DFT results

DFT-PBEsol run on orthorhombic LaBa2Cu3O7 (Pmmm, no. 47) (remark: doubtful) finished: density of states within about 0.4 eV of the Fermi level = 0.361 states/eV per atom
HSEsol run on spinel tin(IV) nitride finished: calculated smallest direct gap = 1.579 eV [measured: band gap = 1.6 eV (powder, soft X-ray absorption and emission spectroscopy)]
r2SCAN+D4 run on trigonal ordered In0.25Ga0.75Se0.5S0.5 (P3m1, no. 156) finished: elastic constant C13 = 9.42 GPa, elastic constant C33 = 32.80 GPa, elastic constant C44 = 8.68 GPa
DFT-PBE run on cubic MoCo2 (Fd-3m, no. 227) finished: magnetic moment = 0.48 μB/atom
GFN1-xTB (tight binding) run on hexagonal SnSi5 (P-6m2, no. 187) finished: volume = 23.4 Å³/atom
PBE+D3(BJ) run on trigonal Mo3ReS4Se4 (P3m1, no. 156), (0001)-plane biaxial strain: -1.5% finished: lattice constant a = 3.181 Å, lattice constant c = 24.70 Å, density = 7.046 g/cm³, mean distance to the nearest neighbour = 2.444 Å, shortest distance from Se to its first shell of neighbours = 2.509 Å, longest distance from Se to its first shell of neighbours = 2.517 Å
rigid-ion Morse (force field) run on Ruddlesden-Popper Ba2SnO4 (I4/mmm) finished: lowest optical phonon at the zone centre (negative if imaginary) = 86.59 cm⁻¹
HSE06@PBE run on monoclinic indium disilicate (C2/m, no. 12) finished: calculated smallest direct gap = 4.440 eV
PBE+D3(BJ) run on rhombohedral ReMoS2Se2 (R3m, no. 160) finished: formation energy = -0.53 eV/atom
MACE-MPA-0 (machine-learned potential) run on trigonal ordered CdS0.5Se0.5 (P3m1, no. 156), (0001)-plane biaxial strain: -1.2% finished: energy relative to the unstrained cell = 1.960 meV/atom, mean in-plane stress, positive in tension = -0.936 GPa
DFT-PBEsol run on orthorhombic TaMoGeSi3 (Amm2, no. 38), ε_biax = +1.5% in the (001) plane, all other strains zero finished: density of states within about 0.2 eV of the Fermi level = 0.271 states/eV per atom, energy relative to the unstrained cell = 8.879 meV/atom, mean in-plane stress, positive in tension = 6.504 GPa
RPBE run on In (Im-3m) finished: density of states within about 0.2 eV of the Fermi level = 0.514 states/eV per atom, mean Fermi velocity = 13.56 10⁵ m/s, elastic constant C11 = 30.12 GPa, elastic constant C12 = 30.75 GPa, elastic constant C44 = 8.13 GPa
r2SCAN+rVV10 run on monoclinic ordered Hf0.5Zr0.5Si2N4 (Pm, no. 6) (remark: doubtful: it includes the strain energy of another functional's geometry) finished: formation energy = -1.28 eV/atom
DFT-PBE run on orthorhombic ordered Ge0.375Si0.625 (Cmm2, no. 35), under 6 GPa finished: lowest optical phonon at the zone centre (negative if imaginary) = 76.15 cm⁻¹
GW (G0W0 from PBE) run on h-BN (P63/mmc) finished: calculated band gap = 5.09 eV [measured: band gap = 6.4 eV (hexagonal, approximate)]
DFT-PBE run on cubic lead zirconium oxide (Pm-3m, no. 221) finished: electron effective mass = 0.28 m_e